DFT results

With r2SCAN, we obtain for NbHf5C6 (C2/m) a G-modulus of 205 GPa and a Young's modulus of 487 GPa.
Calculations on CeSrH5 (Cc) with r2SCAN yield a G-modulus of 36 GPa and a Young's modulus of 88 GPa.
With r2SCAN, we obtain for PtRuV2 (Cmmm) a mass density of 11.98 g/cm^3, an E_hull (compound itself excluded from the hull) of 41 meV per atom, a cohesion energy of 5.79 eV/atom and a total DOS at the Fermi energy of 0.57 per eV per atom.
With r2SCAN, we obtain for RhNiSr2 (P21/m) a G-modulus of 20 GPa and a Young's modulus of 53 GPa.
Calculations on Ni12Fe3Ge (P4/mmm) with r2SCAN (remark: the magnetic order is undecided) yield a net magnetic moment μ of 1.06 μB/atom.
Calculations on the (31-1) face of CuSc2Si2 (C2/m) with r2SCAN yield an E_vac − E_F of 3.99 eV.
Calculations on Pt8LaCaB2 (P6/mmm) with r2SCAN yield a mean atomic volume of 16.4 Å³ per atom.
Calculations on the (10-10) surface of TaFeB (P-62m) with r2SCAN yield a γ_surf of 3.49 J/m².
With r2SCAN, we obtain for the (010) face of ScPb2SbO6 (Imm2) a γ_surf of 0.96 J/m².
With PBEsol+DMFT at 600 K, we obtain for MoHfN (P4/nmm) a magnetic-ion contribution to the states at the poorer edge of the DMFT gap (0 if there is no gap or a wide band sets it) of 0.00 %.
Calculations on FeV12Si3 (Pmmm) with r2SCAN (remark: the magnetic order is undecided) yield a net magnetic moment μ of 0.03 μB/atom.
With r2SCAN, we obtain for Al2CoMn (I4/mmm) (remark: the magnetic order is undecided) a maximum local moment m_max of 3.12 Bohr magnetons, a J_s of 0.00 T, an absolute value of the spin polarization at E_F of 0.00 % and a lowest energy among non-FM spin configurations, referenced to FM of -46.1 meV per magnetic atom.
Calculations on NbBa2O4 (I4/mmm) with PBEsol+DMFT at 600 K yield a magnetic-ion contribution to the states at the poorer edge of the DMFT gap (0 if there is no gap or a wide band sets it) of 0.00 %.
With HSE06, we obtain for Rb2CoPd2S4 (Fmmm) a computed bandgap energy of 1.98 eV.
Calculations on Rb2SnO2 (P-1) with DD-r²SCANH with spin-orbit coupling yield a computed bandgap energy of 3.35 eV.
Calculations on SrZn2O3 (Immm) with r²SCAN+rVV10 yield a net magnetic moment μ of 0.00 μB/atom.
With r2SCAN, we obtain for the (201) face of SnRu (P213) a γ_surf of 1.44 J/m².
With r2SCAN, we obtain for AgSrSF (P4/nmm) a net magnetic moment μ of 0.00 μB/atom.
Calculations on Mn3Li2O7 (P-1) with r2SCAN yield a G-modulus of 54 GPa and a Young's modulus of 138 GPa.
With r2SCAN, we obtain for FeCaLiN2 (P21/c) a net magnetic moment μ of 0.00 μB/atom.
With PBEsol, we obtain for the (211) face of FeNb4P (P4/mcc) (no spin) an E_vac − E_F of 4.30 eV.
Calculations on Al6AuSr (P4/mmm) with the RPA on formation and cohesion (on r²SCAN's orbitals) yield a cohesive energy E_coh from ACFDT-RPA of 3.36 eV/atom and a RPA formation energy of -0.339 eV/atom.
Calculations on Mg2CaSb2 (P-3m1) with HSE06 yield a computed smallest direct gap of 2.06 eV.
Calculations on AlMoB MAB phase (Cmcm) with the RPA on formation and cohesion (on r²SCAN's orbitals) yield a cohesive energy E_coh from ACFDT-RPA of 5.51 eV/atom and a RPA formation energy of -0.45 eV/atom. Experimentally, it has a formation enthalpy of -132 kJ/mol (layered orthorhombic AlMoB, ceramic, 298 K, thermal analysis and calorimetry with literature data for MoB and Al).
Calculations on hexagonal InErO3 with HSE06 yield a mass density of 8.02 g/cm^3 and an E_hull (compound itself excluded from the hull) of 11 meV per atom.
Calculations on Te4O9 (R-3) with r²SCAN+rVV10 yield a formation energy from the elements of -1.10 eV/atom.
Calculations on Ga3Ti10Sb3 (P-62m) with r2SCAN yield a formation energy from the elements of -0.54 eV/atom.
With r²SCAN+U, we obtain for CuCaF4 (I4/mcm) a formation energy from the elements of -3.09 eV/atom.
With r2SCAN, we obtain for Ga3Ti2Hf3 (P63/mcm) a formation energy from the elements of -0.56 eV/atom.
With r²SCAN with the coupling to phonons, we obtain for Nb2TiC2 (C2/c) a linear specific heat coefficient at the r2SCAN level of 13.41 mJ/(mol K²).
With r2SCAN, we obtain for the (113) face of Cr2Zr (Cmcm) a γ_surf of 2.07 J/m².
With r2SCAN, we obtain for Pt2La (Cmmm) a computed bandgap energy of 0.00 eV. As measured, Pt2La (Fd-3m) has a band gap of 0 eV (a metal, no gap).